La4PdAg3 (space group Pmm2), +1.5% biaxial strain in the (001) plane | DFT (r2SCAN) | lattice constant a 4.100 Å | b-axis length 4.966 Å | lattice constant c 11.12 Å | density 7.230 g cm⁻³ | mean distance to the closest neighbouring atom 3.047 Å | shortest La–neighbor distance in the first coordination shell 2.983 Å
monoclinic Pb3Zn2S2Te3 (space group Cm) | DFT-PBEsol | lattice constant a 16.67 Å | b-axis length 4.087 Å | lattice constant c 10.73 Å | density 6.736 g cm⁻³ | mean distance to the closest neighbouring atom 2.628 Å | lattice parameter β (conventional cell) 126.0 deg
tetragonal LaNd2SnO (lanthanum neodymium tin oxide) (space group P4/mmm), +1% (001) biaxial strain | DFT-PBEsol | lattice constant a 4.908 Å | lattice constant c 4.962 Å | density 7.810 g cm⁻³ | mean distance to the closest neighbouring atom 2.663 Å | shortest O–neighbor distance in the first coordination shell 2.454 Å | longest O–neighbour distance in the first coordination sphere 2.481 Å
tetragonal Ti8Ge (titanium germanide) (space group I4/mmm), -1% [110] uniaxial strain | DFT (r2SCAN) | lattice constant a 8.721 Å | lattice constant c 3.959 Å | density 5.026 g cm⁻³ | mean distance to the closest neighbouring atom 2.830 Å | shortest Ge–neighbor distance in the first coordination shell 2.814 Å | longest Ge–neighbour distance in the first coordination sphere 2.892 Å
ZrFeGa5 (space group P4/mmm) | DFT (r2SCAN) | lattice constant a 4.079 Å | lattice constant c 6.686 Å | density 7.398 g cm⁻³ | mean distance to the closest neighbouring atom 2.544 Å
monoclinic ZrNbSe3Te (space group Pm), +3% (001) biaxial strain | r2SCAN+rVV10 | lattice constant a 6.560 Å | b-axis length 3.779 Å | lattice constant c 12.55 Å | density 5.856 g cm⁻³ | mean distance to the closest neighbouring atom 2.679 Å | shortest Te–neighbor distance in the first coordination shell 2.813 Å
monoclinic Sc6AsP2Sb3 (space group C2/m), -1.5% (010) biaxial strain | DFT (r2SCAN) | lattice constant a 6.724 Å | b-axis length 11.95 Å | lattice constant c 6.879 Å | density 4.905 g cm⁻³ | mean distance to the closest neighbouring atom 2.721 Å | shortest P–neighbor distance in the first coordination shell 2.657 Å
CaAl2S4 (space group I422) | DFT-PBEsol | lattice constant a 7.114 Å | lattice constant c 5.859 Å | density 2.490 g cm⁻³ | mean distance to the closest neighbouring atom 2.369 Å | shortest Ca–neighbor distance in the first coordination shell 3.016 Å | longest Ca–neighbour distance in the first coordination sphere 3.016 Å
trigonal MnPdPtO6 (manganese palladium platinum oxide) (space group P-31c), spin-unpolarized | r2SCAN+rVV10 | lattice constant a 5.225 Å | lattice constant c 8.313 Å | density 7.645 g cm⁻³ | mean distance to the closest neighbouring atom 1.929 Å
tetragonal Mn2CoGe (manganese cobalt germanide) (space group P4/mmm), +1.5% (001) biaxial strain | DFT-PBEsol | lattice constant a 3.629 Å | lattice constant c 3.562 Å | density 8.544 g cm⁻³ | mean distance to the closest neighbouring atom 2.543 Å | shortest Co–neighbor distance in the first coordination shell 2.543 Å | longest Co–neighbour distance in the first coordination sphere 2.566 Å
tetragonal NpPd2Si2 (neptunium palladium silicide) (space group I4/mmm) | DFT-PBEsol (remark: not the ground state) | lattice constant a 4.014 Å | lattice constant c 10.25 Å | density 10.18 g cm⁻³ | mean distance to the closest neighbouring atom 2.516 Å | shortest Si–neighbor distance in the first coordination shell 2.305 Å | longest Si–neighbour distance in the first coordination sphere 2.452 Å
weberite-type Na2NiCrF7, -0.5% (001) biaxial strain | DFT (r2SCAN) | lattice constant a 7.105 Å | b-axis length 10.15 Å | lattice constant c 7.409 Å | density 3.602 g cm⁻³ | mean distance to the closest neighbouring atom 1.991 Å | shortest Cr–neighbor distance in the first coordination shell 1.906 Å [experiment: Na2NiCrF7 (Imma): a = 7.183, b = 10.224, c = 7.414 Å (diffraction, on the paper's own axes)]